layered perovskite Sr2RuO4: theory against experiment

### Debye temperature
| source | value | notes |
|---|---|---|
| HSEsol | 512 K | calculated |
| HSE06 hybrid DFT | 498 K | calculated |
| vdW-DF3-opt2 | 476 K | calculated |
| DFT (PBE) | 447 K | calculated |
| PBE0 | 504 K | calculated |
| vdW-DF-cx | 468 K | calculated |
| DFT-LDA | 485 K | calculated |
| vdW-DF2 | 456 K | calculated |
| r2SCAN meta-GGA | 500 K | calculated |
| r²SCAN+D3 | 505 K | calculated |
| BEEF-vdW | 459 K | calculated |
| PBE+D3 | 459 K | calculated |
| DFT (PBEsol) | 468 K | calculated |
| AM05 | 462 K | calculated |
| measured | 410 K | calorimetric, T^3 term of the specific heat |
| measured | 414 K | polycrystal, calorimetric |
| measured | 465 K | 300 K, from elastic constants by resonant ultrasound spectroscopy |
| measured | 417 K | polycrystal, calorimetric, low-temperature limit, fit 4-12 K, relaxation calorimetry |

### Lattice constant c
| source | value | notes |
|---|---|---|
| vdW-DF3-opt2 | 12.78 Å | calculated |
| r2SCAN meta-GGA | 12.8 Å | calculated |
| HSE06 hybrid DFT | 12.71 Å | calculated |
| SCAN | 12.65 Å | calculated |
| PBE0 | 12.7 Å | calculated |
| AM05 | 12.71 Å | calculated |
| DFT-LDA | 12.54 Å | calculated |
| r²SCAN+D3 | 12.65 Å | calculated |
| DFT (PBE) | 12.89 Å | calculated |
| B3LYP | 12.86 Å | calculated |
| r²SCANh | 12.72 Å | calculated |
| revPBE | 12.97 Å | calculated |
| rVV10 | 12.92 Å | calculated |
| DFT (PBEsol) | 12.72 Å | calculated |
| measured | 12.74 Å | K2NiF4 type |
| measured | 12.716 Å | diffraction |
| measured | 12.74 Å | K2NiF4 type, 295 K |

### Plasma energy
| source | value | notes |
|---|---|---|
| r2SCAN meta-GGA | 2.5 eV | calculated |
| r²SCAN, from the Fermi surface | 2.5 eV | calculated |
| measured | 3.4 eV | in the basal plane, the total of two Drude terms, at 290 K, by reflectivity and ellipsometry, on a single crystal |

### Density
| source | value | notes |
|---|---|---|
| r2SCAN meta-GGA | 5.88 g/cm³ | calculated |
| DFT (PBE) | 5.806 g/cm³ | calculated |
| DFT (PBEsol) | 6.048 g/cm³ | calculated |
| revTPSS | 5.92 g/cm³ | calculated |
| measured | 5.911 g/cm³ | K2NiF4 type |

### C33
| source | value | notes |
|---|---|---|
| revPBE | 200 GPa | calculated |
| PBE0 | 259 GPa | calculated |
| optB86b-vdW | 249 GPa | calculated |
| MS2 | 247 GPa | calculated |
| HSE06 hybrid DFT | 256 GPa | calculated |
| HSEsol | 281 GPa | calculated |
| DFT (PBE) | 224 GPa | calculated |
| HSE06+D3 | 285 GPa | calculated |
| DFT-LDA | 288 GPa | calculated |
| r2SCAN meta-GGA | 252 GPa | calculated |
| r²SCAN0 | 276 GPa | calculated |
| r²SCAN+D4 | 258 GPa | calculated |
| DFT (PBEsol) | 257 GPa | calculated |
| revPBE+D3 | 239 GPa | calculated |
| measured | 257.2 GPa | tetragonal layered perovskite, single crystal, 4 K, resonant ultrasound spectroscopy |

### C11
| source | value | notes |
|---|---|---|
| RPBE | 221 GPa | calculated |
| PBE0 | 308 GPa | calculated |
| LAK | 286 GPa | calculated |
| DFT (PBE) | 227 GPa | calculated |
| AM05 | 250 GPa | calculated |
| DFT (PBEsol) | 261 GPa | calculated |
| r²SCANh | 310 GPa | calculated |
| HSE06 hybrid DFT | 304 GPa | calculated |
| r2SCAN meta-GGA | 314 GPa | calculated |
| HSEsol | 331 GPa | calculated |
| r²SCAN0 | 328 GPa | calculated |
| BEEF-vdW | 227 GPa | calculated |
| DFT-LDA | 291 GPa | calculated |
| PBE+D3 | 243 GPa | calculated |
| measured | 232 GPa | single crystal, 300 K, resonant ultrasound spectroscopy |
| measured | 235 GPa | single crystal, 4 K, pulse-echo ultrasound |

### C12
| source | value | notes |
|---|---|---|
| r2SCAN meta-GGA | 63 GPa | calculated |
| PBE+D3 | 140 GPa | calculated |
| DFT (PBEsol) | 148 GPa | calculated |
| HSE06 hybrid DFT | 73.6 GPa | calculated |
| revPBE | 77.5 GPa | calculated |
| LAK | 64.8 GPa | calculated |
| PBE0 | 76.4 GPa | calculated |
| DFT-LDA | 160 GPa | calculated |
| optB86b-vdW | 143 GPa | calculated |
| DFT (PBE) | 135 GPa | calculated |
| vdW-DF3-opt2 | 124 GPa | calculated |
| HSEsol | 82 GPa | calculated |
| r²SCAN0 | 77.8 GPa | calculated |
| HSE06+D3 | 79.1 GPa | calculated |
| measured | 128 GPa | single crystal, 4 K, pulse-echo ultrasound |
| measured | 106 GPa | single crystal, 300 K, resonant ultrasound spectroscopy |

### C13
| source | value | notes |
|---|---|---|
| r2SCAN meta-GGA | 79.4 GPa | calculated |
| DFT (PBEsol) | 75.8 GPa | calculated |
| vdW-DF-cx | 75 GPa | calculated |
| PBE0 | 72.4 GPa | calculated |
| HSE06 hybrid DFT | 74.8 GPa | calculated |
| HSEsol | 76 GPa | calculated |
| rev-vdW-DF2 | 73.6 GPa | calculated |
| revPBE+D3 | 68.5 GPa | calculated |
| r²SCAN0 | 74.6 GPa | calculated |
| vdW-DF2 | 70.3 GPa | calculated |
| DFT (PBE) | 71.1 GPa | calculated |
| DFT-LDA | 82.2 GPa | calculated |
| LAK | 83 GPa | calculated |
| vdW-DF3-opt2 | 72.3 GPa | calculated |
| measured | 85 GPa | tetragonal layered perovskite, single crystal, 4 K, resonant ultrasound spectroscopy |
| measured | 71 GPa | 300 K, resonant ultrasound spectroscopy |

### Volume
| source | value | notes |
|---|---|---|
| revPBE | 14.2 Å³/atom | calculated |
| DFT (PBE) | 13.86 Å³/atom | calculated |
| r²SCANh | 13.63 Å³/atom | calculated |
| revTPSS | 13.64 Å³/atom | calculated |
| PET-OMat-S (machine-learned potential) | 13.99 Å³/atom | calculated |
| HSEsol | 13.24 Å³/atom | calculated |
| DFT (PBEsol) | 13.3 Å³/atom | calculated |
| r2SCAN meta-GGA | 13.72 Å³/atom | calculated |
| HSE06 hybrid DFT | 13.62 Å³/atom | calculated |
| DFT-LDA | 12.9 Å³/atom | calculated |
| BEEF-vdW | 14.15 Å³/atom | calculated |
| LAK | 14.17 Å³/atom | calculated |
| PBE0 | 13.62 Å³/atom | calculated |
| r²SCAN+D4 | 13.63 Å³/atom | calculated |
| measured | 13.55 Å³/atom | 100 K, diffraction |
| measured | 13.64 Å³/atom | diffraction |
| measured | 13.60 Å³/atom | diffraction |

### C66
| source | value | notes |
|---|---|---|
| revPBE+D3 | 58.6 GPa | calculated |
| r²SCAN+D3 | 59.6 GPa | calculated |
| BLYP | 51.9 GPa | calculated |
| DFT (PBE) | 55.7 GPa | calculated |
| vdW-DF2 | 53.1 GPa | calculated |
| optB86b-vdW | 60.7 GPa | calculated |
| r2SCAN meta-GGA | 58.1 GPa | calculated |
| HSE06+D3 | 62.3 GPa | calculated |
| PBE0 | 58.8 GPa | calculated |
| HSE06 hybrid DFT | 58.9 GPa | calculated |
| DFT (PBEsol) | 59.5 GPa | calculated |
| vdW-DF-cx | 61.1 GPa | calculated |
| MS2 | 50.6 GPa | calculated |
| DFT-LDA | 63.4 GPa | calculated |
| measured | 65.5 GPa | tetragonal layered perovskite, single crystal, 4 K, resonant ultrasound spectroscopy |
| measured | 61.2 GPa | 300 K, resonant ultrasound spectroscopy |